Simulation summary

| Compound | Symmetry | Case | Theory | Remark | Result | experimental value |
|---|---|---|---|---|---|---|
| CrGeTe3 | R-3 | - | rev-vdW-DF2 | - | net spin moment 0.60 Bohr magnetons per atom | saturation moment per atom = 0.6 μB (layered van der Waals honeycomb, single crystal, 2 K, isothermal magnetization) |
| ordered V2Ga0.5Al0.5N | P-6m2, No. 187 | - | DFT-r2SCAN | - | modulus of rigidity (G) 124 GPa; E-modulus 296 GPa | - |
| ullmannite-type NiSbSe(100) | - | - | DFT-r2SCAN | - | COOH adsorption energy (r2SCAN) -0.51 eV; HCOO adsorption energy (r2SCAN) -0.92 eV; ΔEad(COOH) − ΔEad(HCOO) from DFT with r²SCAN 0.409 eV | - |
| CaCo2AsN | Cmcm, No. 63 | - | r2SCAN+rVV10 | - | net spin moment 0.00 Bohr magnetons per atom | - |
| ordered Ta0.5Nb2.5C2 | C2/m, No. 12 | dilute limit of F doping | DFT-r2SCAN | - | C-site substitutional solution enthalpy of F -2.05 eV; solution energy of F on the C site at saturation 2.07 eV; change in supercell volume on replacing one carbon atom with fluorine 3.0 Å3 | - |
| CePd2Sn2 intermetallic | P21/m, No. 11 | (10-1) slab | DFT-r2SCAN | perhaps lowered by a distortion | surface energy σ 1.04 J/m² | - |
| ordered Mg0.25Cd0.25Zn0.5O | I-42m, No. 121 | - | r2SCAN+rVV10 | - | volumetric mass density 5.44 g/cc; energy above the convex hull of competing phases 85 meV per atom; cohesive energy per atom 4.07 eV/atom | - |
| ordered Hf0.5Zr0.5(21-30) | P-6m2, No. 187 | - | DFT (LDA) | - | surface energy σ 2.03 J/m² | - |
| TiMoC2 | R-3m | - | r2SCAN+rVV10 | - | bulk elastic modulus 315 GPa | - |
| FeCuSn intermetallic | P4/nmm, No. 129 | - | DFT-r2SCAN | - | volumetric mass density 8.46 g/cc; energy above the convex hull of competing phases 100 meV per atom; cohesive energy per atom 3.84 eV/atom; density of states at the Fermi level 0.47 per eV per atom | - |
| Ba2Lu(BO3)2Cl | P21/m, No. 11 | - | DFT-HSE06 | - | calculated energy gap 5.89 eV | - |
| Pd8AgAu2 intermetallic | C2/m, No. 12 | (51-1) slab | DFT-r2SCAN | - | work function 5.19 eV | - |
| LiPd2Tl | I4/mmm | (213) surface | DFT-r2SCAN | - | surface energy σ 1.02 J/m² | - |
| radium vanadium oxide Ra2V3O9 | Cc, No. 9 | - | r2SCAN+U | - | volume per atom 15.1 Å^3/atom | - |
| barium thulium telluride BaTm2Te4 | Pnma, No. 62 | - | r2SCAN+rVV10 | 4f moments left out | net spin moment 0.00 Bohr magnetons per atom | - |
| ordered Mg0.5Hg0.5Te | I-42d, No. 122 | - | DD-r2SCANH with spin-orbit coupling | - | DD-r²SCANH direct–fundamental gap difference Eg,dir − Eg 0.00 eV | - |
| cubic Na3SbSe4 | - | - | r2SCAN+rVV10 | - | calculated energy gap 1.37 eV | - |
| MgZr3Zn4 intermetallic | I4/mmm, No. 139 | - | DFT-r2SCAN | - | formation enthalpy -0.29 eV/atom | - |
| mercury zinc chromium oxide Hg8Zn7CrO16 | R-3m, No. 166 | - | r2SCANh | - | formation enthalpy -1.00 eV/atom | - |
| HgCdS2 | P-4m2 | - | r2SCAN+rVV10 | - | volume per atom 25.3 Å^3/atom | - |
| zinc titanium oxide Zn2TiO4 | I-42d, No. 122 | (001) slab | DFT-r2SCAN | - | surface energy σ 1.13 J/m² | - |
| IrBe4Cd3Sn8P16 | I-4, No. 82 | - | DFT-r2SCAN | - | volumetric mass density 4.71 g/cc; energy above the convex hull of competing phases 114 meV per atom; cohesive energy per atom 3.49 eV/atom | - |
| Sc4Ru3Ga intermetallic | R-3m, No. 166 | face: (1 1 0) | DFT-r2SCAN | - | E_surf of the energetically most favourable (110) termination 1.51 J/m²; (110) work function for the energetically most favorable termination 4.00 eV | - |
| Si2BAs | R3m | (01-15) surface | r2SCAN+rVV10 | may be polar | surface energy σ 1.51 J/m² | - |
| AgCd2GaO4 | I-42m | - | DFT-r2SCAN | - | bulk elastic modulus 104 GPa | - |
| CoPt3 intermetallic | Pm-3m, No. 221 | V_Pt^{0} | r2SCAN+rVV10 | - | total magnetic moment difference (cell with one vacancy minus perfect cell) -0.69 Bohr magnetons | - |
| TaNb2Au intermetallic | Cmmm, No. 65 | (001) slab | RPA, on RPBE's structures | - | adsorption energy of CO in the random phase approximation -0.88 eV | - |
| Rb7Na4LiCe4F24 | P1 | - | r2SCAN+U | the magnetic order is undecided | net spin moment 0.10 Bohr magnetons per atom | - |
| Ni3(AsO4)2 | Cmce | - | DFT-r2SCAN | - | modulus of rigidity (G) 76 GPa; E-modulus 196 GPa | - |
| NdNiGe2 | Cmcm | (001) surface, no spin | DFT-r2SCAN | - | work function 3.99 eV | - |
| GeSi2H | P-3m1 | - | DFT-HSE06 | - | calculated energy gap 1.25 eV | - |
| barium bismuth niobium oxide Ba24Bi15NbO64 | R3m, No. 160 | - | DFT-r2SCAN | - | volumetric mass density 6.51 g/cc; energy above the convex hull of competing phases 95 meV per atom; cohesive energy per atom 4.60 eV/atom | - |